DFT results

GGA-PBEsol predicts that Hf₂TaWSi₂ (P-4m2, no. 115) has a theoretical bandgap of 0.00 eV.
HSE gives ZnAl2SeS3 (Cm) a theoretical bandgap of 3.56 eV.
r²SCAN predicts that cubic antiperovskite Ca₃GeO (Pm-3m, no. 221) has a theoretical bandgap of 0.24 eV. In experiments on Ca3GeO (Imma), the optical gap is 0.8 eV (from a Tauc plot for a direct gap, at room temperature, by diffuse reflectance, on a pressed powder).
r2SCAN+D3(BJ)-ATM gives CsRbMg₂Cl₆ (Fm-3m, no. 225) a theoretical bandgap of 5.14 eV.
r2SCAN+rVV10 predicts that GeC (R3m) has a theoretical bandgap of 2.21 eV.
HSE gives NbNO (I41md) a theoretical bandgap of 2.08 eV. Experiment gives NbNO (P21/c) a band gap of 2.1 eV (film).
DD-RSH-CAM gives HfMo2O8 (P-3m1) (-3.6% biaxial strain in the (0001) plane) a theoretical bandgap of 6.46 eV.
DFT-LDA gives SrPbTeO₆ (P312, no. 149) (strained +1.5% in shear between [0001] and [11-20]) a theoretical bandgap of 1.76 eV.
HSE gives Ta₆NiPt (Pm-3, no. 200) a theoretical bandgap of 0.00 eV.
CAM-B3LYP gives ZnCd₂O₃ (Cmc2₁, no. 36) a theoretical bandgap of 4.32 eV.
HSE12 predicts that LiBeAs (P6₃mc, no. 186) has a theoretical bandgap of 2.18 eV.
r²SCAN gives ordered Mg₀.₄Hg₀.₆O (I4/mmm, no. 139) a theoretical bandgap of 0.00 eV.
mBJ gives Hg₃ZnSTe₃ (R3m, no. 160) a theoretical bandgap of 0.62 eV.
HSE gives NiPbO3 (R-3) (remark: doubtful: it relaxed to a cell whose proportions differ from the given one's by over 8%) a theoretical bandgap of 2.11 eV.
revM06 gives Ga₂GeSe (I-42d, no. 122) (external pressure of 6 GPa) a theoretical bandgap of 3.16 eV.
BEEF-vdW predicts that orthorhombic Cu2GeSe3 (Imm2) (-0.5% biaxial strain in the (001) plane) has a theoretical bandgap of 0.00 eV. Experiment gives unstrained Cu2GeSe3 (Imm2) a band gap of 0.8 eV (thermal gap).
HISS predicts that ScLaPt₂Al₂ (P-3m1, no. 164) (external pressure of 4 GPa) has a theoretical bandgap of 0.00 eV.
HSE predicts that NiMoP₂ (P6₃/mmc, no. 194) has a theoretical bandgap of 0.00 eV.
HSE03+SOC predicts that ZrNbSi (Ima2, no. 46) (lattice fixed to that of ZrWSi) has a theoretical bandgap of 0.00 eV.
TPSS gives Ba2HFCl2 (P-4m2) (on the lattice of Sr2HFCl2) a theoretical bandgap of 3.83 eV.
HSE predicts that RbMgTlF₄ (I4mm, no. 107) has a theoretical bandgap of 5.35 eV.
HSE predicts that ordered ZnS₀.₅Se₀.₅ (P-4m2, no. 115) (+2.4% biaxial strain in (001), no Poisson relaxation) has a theoretical bandgap of 2.60 eV.
HISS gives In3Al4P7 (R3m) a theoretical bandgap of 2.26 eV.
HSE predicts that Sn₃AsO₄F₃ (R3, no. 146) (lattice fixed to that of Sn₃PO₄F₃) has a theoretical bandgap of 4.47 eV.